| formula | space group | system | theory | remark | highest-frequency Γ mode without LO–TO splitting [cm-1] | experiment |
|---|---|---|---|---|---|---|
| BaCaZr2O6 | Fm-3m | - | MACE-MPA-0 (machine-learned potential) | without LO-TO splitting | 797 | - |
| A7 Sb | - | -1% biaxial strain in the (0001) plane | LDA | without LO-TO splitting | 146 | unstrained Sb (A7 (Sb-I), R-3m): highest zone-centre phonon 149.8 cm⁻¹ (300 K, Raman spectroscopy) |
| Li8PbO6 | R-3 | +4.5% shear strain between [1-100] and [0001] | PBEsol | without LO-TO splitting | 627 | - |
| InTe | R3m | on the lattice of InSe | PBE+D3(BJ) | without LO-TO splitting | 235 | - |